1. cubic BAs (space group F-43m), +2% biaxial strain in the (110) plane, other dimensions held: GGA-PBEsol lowest optical-branch frequency at the BZ center (negative for an imaginary mode) 654.5 cm-1
2. InSbO4 (space group Cmcm), on the lattice of InAsO4: r2SCAN meta-GGA lowest optical-branch frequency at the BZ center (negative for an imaginary mode) 94.32 cm-1
3. CdHfO3 (space group Cmcm): GGA-PBEsol lowest optical-branch frequency at the BZ center (negative for an imaginary mode) 38.11 cm-1
4. CuHg2BS4 (space group I-4), +1.5% uniaxial strain along [100]: PET-OMat-S (machine-learned potential) lowest optical-branch frequency at the BZ center (negative for an imaginary mode) 33.53 cm-1
5. CsAg2Br3 (space group Immm): WC lowest optical-branch frequency at the BZ center (negative for an imaginary mode) 20.32 cm-1
6. BaInAlTe4 (space group P4/nbm): PET-MAD-S 1.6 (machine-learned potential) lowest optical-branch frequency at the BZ center (negative for an imaginary mode) 32.89 cm-1, isotropic average of the lattice thermal conductivity tensor at room temperature 1.575 W/mK, κph(300 K) perpendicular to the c axis 1.282 W/mK, lattice thermal conductivity κL along c at room temperature 2.161 W/mK, isotopically pure lattice thermal conductivity κ_pure at room temperature, averaged over x, y and z 1.589 W/mK
7. La4As (space group Pm-3m): SevenNet-0 (machine-learned potential) lowest optical-branch frequency at the BZ center (negative for an imaginary mode) 21.23 cm-1
8. HgZn3S2Te2 (space group R3m): r2SCAN meta-GGA lowest optical-branch frequency at the BZ center (negative for an imaginary mode) 18.97 cm-1
9. LuFCl2 (space group C2/c): GGA-PBEsol lowest optical-branch frequency at the BZ center (negative for an imaginary mode) 81.63 cm-1, one-third of the trace of the high-frequency dielectric tensor 3.663, static refractive index n(0) averaged over directions 1.914
10. GaAlN2 (space group Cm): GGA-PBEsol lowest optical-branch frequency at the BZ center (negative for an imaginary mode) 152.0 cm-1, one-third of the trace of the high-frequency dielectric tensor 5.170, static refractive index n(0) averaged over directions 2.274; vs measured: Al0.5Ga0.5N (alloy, P63mc): electronic permittivity = 4.4 (film, in the basal plane, infrared ellipsometry)
11. rhombohedral WS2, -1.6% uniaxial strain along [1-100]: optB88-vdW lowest optical-branch frequency at the BZ center (negative for an imaginary mode) 289.3 cm-1
12. Rb2CuAuC4 (space group Pmmm), at 1.5 GPa: GGA-PBEsol lowest optical-branch frequency at the BZ center (negative for an imaginary mode) 27.21 cm-1
13. CaLaNb2O6 (space group R32): SevenNet-l3i5 (machine-learned potential) lowest optical-branch frequency at the BZ center (negative for an imaginary mode) -81.57 cm-1
14. Ba2CdTeO6 (space group R-3): r²SCAN+D3(BJ)-ATM lowest optical-branch frequency at the BZ center (negative for an imaginary mode) 20.00 cm-1, one-third of the trace of the high-frequency dielectric tensor 4.109, static refractive index n(0) averaged over directions 2.027
15. Mg3GaN3 (space group P4/mmm): HSE06 hybrid DFT lowest optical-branch frequency at the BZ center (negative for an imaginary mode) 133.5 cm-1
16. V4WRu (space group Cmmm): GGA-PBEsol lowest optical-branch frequency at the BZ center (negative for an imaginary mode) 180.9 cm-1
17. In2Al3As2Sb3 (space group R3m), on the lattice of In2Ga3As2Sb3: GGA-PBEsol lowest optical-branch frequency at the BZ center (negative for an imaginary mode) 29.49 cm-1
18. Rb2TaMnF6 (space group Fm-3m): r2SCAN meta-GGA lowest optical-branch frequency at the BZ center (negative for an imaginary mode) -37.79 cm-1
19. ScNi2Si2 (space group I4/mmm): optPBE-vdW lowest optical-branch frequency at the BZ center (negative for an imaginary mode) 157.9 cm-1
20. In2ZrF6 (space group P-3m1), -2.4% biaxial strain in the (0001) plane: optB88-vdW lowest optical-branch frequency at the BZ center (negative for an imaginary mode) 49.29 cm-1
21. Ca2CdTe2S (space group Immm), on the lattice of Ca2MgTe2S: r2SCAN meta-GGA lowest optical-branch frequency at the BZ center (negative for an imaginary mode) -76.63 cm-1, one-third of the trace of the high-frequency dielectric tensor 6.745, static refractive index n(0) averaged over directions 2.597
22. HfIrCuIn (space group F-43m): HSE06 hybrid DFT lowest optical-branch frequency at the BZ center (negative for an imaginary mode) 89.93 cm-1
23. ZnSnCl6 (space group R-3), on the lattice of CdSnCl6: r2SCAN meta-GGA lowest optical-branch frequency at the BZ center (negative for an imaginary mode) 45.53 cm-1
24. fergusonite LaNbO4 (space group C2/c), +1% biaxial strain in the (010) plane: GGA-PBEsol lowest optical-branch frequency at the BZ center (negative for an imaginary mode) 109.9 cm-1, one-third of the trace of the high-frequency dielectric tensor 4.906, static refractive index n(0) averaged over directions 2.215; vs measured: unstrained LaNbO4 (C2/c): refractive index = 2.087 (at 589 nm, least principal value)